{"compound": "monoclinic Hf2Zr3TiFeSe2", "space_group": "Cm, no. 8", "method": "r²SCAN+rVV10", "calculated band gap [eV]": 0.00}
{"compound": "chalcopyrite MgSnSb2", "system": "(110) surface plane, slab thickness = 4.6 Å", "method": "HISS", "calculated band gap [eV]": 1.52}
{"compound": "monoclinic CaSc2Zn9", "space_group": "C2/m, no. 12", "system": "(100) surface plane, slab thickness = 4.3 Å", "method": "BLYP", "calculated band gap [eV]": 0.00}
{"compound": "monoclinic Mn3ReO6", "space_group": "P2_1/c, no. 14", "system": "(010) surface plane, slab thickness = 7.8 Å", "method": "r²SCAN", "remark": "not the ground state; doubtful", "calculated band gap [eV]": 0.00}
{"compound": "tetragonal Y5Sc4In4", "space_group": "I4/m, no. 87", "system": "(101) surface plane, slab thickness = 13.2 Å", "method": "HSE", "calculated band gap [eV]": 0.00}
{"compound": "orthorhombic In3AlGaP5", "space_group": "C222_1, no. 20", "method": "GW (G0W0 from PBE)", "calculated band gap [eV]": 1.79}
{"compound": "tetragonal Ga4AlAs5", "space_group": "I-4, no. 82", "system": "(100) surface plane, slab thickness = 18.0 Å", "experiment": "Al0.2Ga0.8As (alloy, F-43m): band gap = 1.7 eV (film, host layers of quantum well solar cell)", "method": "HSE", "calculated band gap [eV]": 1.35}
{"compound": "PbSnSeTe", "space_group": "P2/m", "method": "GGA-PBEsol", "calculated band gap [eV]": 0.00}
{"compound": "triclinic Au3Ge2", "space_group": "P-1, no. 2", "system": "(010) surface plane, slab thickness = 5.3 Å", "method": "r²SCAN", "calculated band gap [eV]": 0.00}
{"compound": "trigonal MgZn2SSe2", "space_group": "P3m1, no. 156", "system": "(11-20) surface plane, slab thickness = 8.0 Å", "method": "GGA-PBEsol", "calculated band gap [eV]": 2.25}
{"compound": "BaFeP", "space_group": "P4/nmm", "system": "(100) surface, 17.1 Å film", "method": "r²SCAN", "calculated band gap [eV]": 0.00}
{"compound": "Mo3MnRu2", "space_group": "P4/mmm", "method": "r²SCAN", "calculated band gap [eV]": 0.00}
{"compound": "HfZrCoAs", "system": "film with its surfaces parallel to the (100) planes, around 10 Å in thickness, indices relative to the ordered structure's axes", "method": "HSEsol", "calculated band gap [eV]": 0.00}
{"compound": "trigonal Co3PdNi2", "space_group": "P3m1, no. 156", "system": "(11-20) surface plane, slab thickness = 3.8 Å", "method": "GGA-PBEsol", "calculated band gap [eV]": 0.00}
{"compound": "triclinic Ta3W2Mo2", "space_group": "P-1, no. 2", "system": "(010) surface plane, slab thickness = 17.9 Å", "method": "vdW-DF3-opt1", "calculated band gap [eV]": 0.00}
{"compound": "monoclinic MgZr2", "space_group": "C2/m, no. 12", "system": "(10-11) surface plane, slab thickness = 8.2 Å", "method": "MGGAC", "calculated band gap [eV]": 0.00}
{"compound": "trigonal NiAuSnBi", "space_group": "P3m1, no. 156", "system": "(11-20) surface plane, slab thickness = 8.4 Å", "method": "GGA-PBEsol", "calculated band gap [eV]": 0.00}
{"compound": "ZrGe5N8", "space_group": "I-4", "method": "GGA-PBEsol", "calculated band gap [eV]": 1.41}
{"compound": "cubic LaOH", "space_group": "F-43m, no. 216", "method": "HSE", "calculated band gap [eV]": 4.77}
{"compound": "trigonal ZrMo2Se6", "space_group": "P-31c, no. 163", "method": "HSE", "calculated band gap [eV]": 0.00}
{"compound": "orthorhombic Co2PtNi4", "space_group": "Imm2, no. 44", "system": "(100) surface plane, slab thickness = 3.8 Å", "method": "GGA-PBEsol", "calculated band gap [eV]": 0.00}
{"compound": "monoclinic Mo2SSe2Te", "space_group": "C2/m, no. 12", "method": "HSEsol", "calculated band gap [eV]": 1.03}
{"compound": "monoclinic MnFeB8", "space_group": "P2/m, no. 10", "method": "HSE", "calculated band gap [eV]": 0.00}
{"compound": "Au3SnSb2", "space_group": "Fmmm", "method": "HISS", "calculated band gap [eV]": 0.00}
{"compound": "orthorhombic Pd3Au4", "space_group": "Immm, no. 71", "system": "(010) surface plane, slab thickness = 3.9 Å", "method": "GGA-PBEsol", "calculated band gap [eV]": 0.00}
{"compound": "monoclinic K2CaSn2S4", "space_group": "C2/m, no. 12", "method": "N12-SX", "calculated band gap [eV]": 1.75}
{"compound": "NiWO4", "space_group": "P2/c", "experiment": "optical gap = 3.0 eV (from a Tauc plot that assumes an indirect gap, at room temperature, by optical absorption, on a platelet of compacted powder)", "method": "HSE", "remark": "not the ground state", "calculated band gap [eV]": 3.18}
{"compound": "Pd5Te", "space_group": "C2/m", "system": "(110) surface, 9.2 Å film", "experiment": "bulk Pd5Te (phase not stated): band gap = 0 eV (a metal, no gap)", "method": "HSEsol", "calculated band gap [eV]": 0.00}
{"compound": "orthorhombic VAlF5", "space_group": "Immm, no. 71", "system": "(001) surface plane, slab thickness = 11.3 Å", "method": "GAM", "calculated band gap [eV]": 0.38}
{"compound": "YPt2Sn", "system": "film with its surfaces parallel to the (10-10) planes, t ≈ 12 Å, outermost Pt atoms replaced with Ni", "method": "HISS", "calculated band gap [eV]": 0.00}
{"compound": "cubic Sc2ZnGa", "space_group": "Fm-3m, no. 225", "system": "(110) surface plane, slab thickness = 11.7 Å", "method": "HSE", "calculated band gap [eV]": 0.00}
{"compound": "monoclinic Ti3RhCo5Ir3", "space_group": "P2/m, no. 10", "method": "r²SCAN", "calculated band gap [eV]": 0.00}